Calculated properties

Crystal	Space group	Case	Functional	Remark	Result	measured
cubic lutetium monotelluride (LuTe)	F-43m	-	PBEsol	-	ΔEf -0.63 eV atom⁻¹	-
hexagonal Ni6Ge2P	P-62m	P = 6 GPa	PBEsol	-	lattice parameter a 6.059 Å; c-axis length 3.126 Å; ρ 8.829 g/cc; mean NN distance 2.262 Å; distance from nickel to the closest atom in its first coordination shell 2.188 Å; first-shell Ni bond distance (max.) 2.694 Å	-
rocksalt strontium monotelluride	-	+1.2% strain applied along the [001] axis	HSE06	-	calculated energy gap 2.64 eV	unstrained SrTe (Fm-3m): smallest direct gap 3.6 eV (optical spectroscopy)
SnGe3Se4	Pm	-2.4% uniaxial strain along [010]	rev-vdW-DF2	-	lattice parameter a 4.519 Å; b-axis lattice constant 3.868 Å; c-axis length 11.19 Å; ρ 5.540 g/cc; mean NN distance 2.611 Å; distance from germanium to the closest atom in its first coordination shell 2.573 Å	-
HfSnO4	I41/a	at 12 GPa	HSE06@PBE	-	calculated minimum direct band gap 5.285 eV	-
Mn3HgS3Se	Pm	-	PET-OMat-S+D3(BJ) (machine-learned potential)	without LO-TO splitting	highest Γ-point phonon frequency 291 1/cm	-
orthorhombic GeSi5	Imm2	P = 8 GPa	PBEsol	-	lowest Γ-point phonon frequency excluding acoustic modes (imaginary reported as negative) 98.41 1/cm	-
BaSrHfSnO6	Pmmm	+1.6% uniaxial strain along [010]	r2SCAN	-	lattice parameter a 4.122 Å; b-axis lattice constant 5.904 Å; c-axis length 5.797 Å; ρ 7.275 g/cc; mean NN distance 2.228 Å; first-shell O bond distance (max.) 2.077 Å	-
orthorhombic Fe5Co3Ni2	Cmmm	(001) in-plane biaxial strain of -1%	PBE	-	calculated energy gap 0.00 eV	-
WMo3S6Se2	Cm	-	PBE+D3(BJ)	doubtful	electron effective mass m* 0.54 m0	-
hexagonal titanium monoaluminide (TiAl)	P-6m2	+2% (0001) biaxial strain, out-of-plane dimension fixed	PBE	without LO-TO splitting	highest Γ-point phonon frequency 324 1/cm	-
HfZrSe4	P-3m1	-	revPBE	-	calculated energy gap 0.15 eV	-
hexagonal PtAu	P-6m2	(0001) in-plane biaxial strain of +1.5%	PET-OMAD-S (machine-learned potential)	without LO-TO splitting	highest Γ-point phonon frequency 173 1/cm	-
TaPt2Si3	Pmc21	-	LDA	-	ΔEf -0.68 eV atom⁻¹	-
orthorhombic ordered Zn0.5Cd0.5Se0.75Te0.25	Pmm2	-	PBE	-	ΔEf -0.59 eV atom⁻¹	-
CaF2-type cobalt disilicide	-	P = 3 GPa	PBE	-	lattice parameter a 5.331 Å; ρ 5.046 g/cc; mean NN distance 2.308 Å; distance from silicon to the closest atom in its first coordination shell 2.308 Å; first-shell Si bond distance (max.) 2.308 Å; dilatation ΔV/V -1.601 %	CoSi2 (cubic, Fm-3m) at ambient pressure: density 4.95 g/cm³; CoSi2 (fluorite, Fm-3m) at ambient pressure: a = 5.365 Å (298 K)
monoclinic ordered ZnGa0.5In1.5O4	Cm	-	PBEsol	-	electron effective mass m* 0.14 m0	-
hexagonal yttrium manganate	P6_3cm	-	r2SCAN	-	maximum site-projected spin moment 3.780 μ_B	ordered moment 2.9 μB (hexagonal, for Mn, 30 K, neutron powder diffraction)
β-bismuth(I) iodide	C2/m	+3.6% (100) biaxial strain, out-of-plane dimension fixed	HSE06@PBE	-	calculated energy gap 0.86 eV	unstrained BiI (C2/m): band gap 0.09 eV (ARPES)
CsKH6PbO6	R3	-	SevenNet-0 (machine-learned potential)	-	Hill shear modulus 7.49 GPa; Hill Young's modulus EH 20.36 GPa; elastic stiffness c11 34.19 GPa; elastic stiffness c12 14.52 GPa; elastic stiffness c13 21.95 GPa; elastic stiffness c33 34.66 GPa	-
monoclinic InGaAlN3	Cm	-	PET-MAD-S 1.6 (machine-learned potential)	-	volume per atom 12.3 Å³ per atom	-
cubic K3InCl6	Fm-3m	-	LDA	-	calculated minimum direct band gap 3.409 eV	-
C15 ScAl2	Fd-3m	-1.5% uniaxial strain along [111]	PBEsol	-	volume per atom 17.6 Å³ per atom	-
orthorhombic Ba2SnTiO6	Amm2	+1% strain applied along the [001] axis	PBE	-	harmonic average of the effective mass of holes over crystal directions 1.099 m0	-
trigonal GeSi5C6	P3m1	same cell size and shape as SnSi5C6	GLLB-SC	-	harmonic average of the effective mass of holes over crystal directions 0.590 m0	-
monoclinic zirconium chloride (ZrCl4)	P2/c	(010) in-plane biaxial strain of +1.5%	HSE06@PBE	-	calculated energy gap 5.19 eV	-
CsCl-type ZrRu	-	P = 4 GPa	r2SCAN	-	mean density of states in a window of roughly ±0.2 eV centred on EF 0.253 states/eV per atom	-
titanium(IV) selenide (TiSe2)	-	nanosheet, same cell size and shape as SnSe2	r2SCAN	-	valence band maximum below the vacuum level 5.98 eV	-
KLiHI	P4mm	-	HSE06@PBE	-	calculated energy gap 4.75 eV	-
orthorhombic MgAl3	Cmmm	(001) in-plane biaxial strain of -1.5%	PBE+D4	-	mean density of states in a window of roughly ±0.2 eV centred on EF 0.349 states/eV per atom; mean biaxial stress (tension positive) -2.220 GPa	-
AlGaS2Te	Imm2	-	LDA	-	calculated minimum direct band gap 1.953 eV	-
monoclinic ordered CsPbCl1.5Br1.5	Cm	+1.6% (100) biaxial strain, out-of-plane dimension fixed	PBEsol	-	electron effective mass m* 0.26 m0	-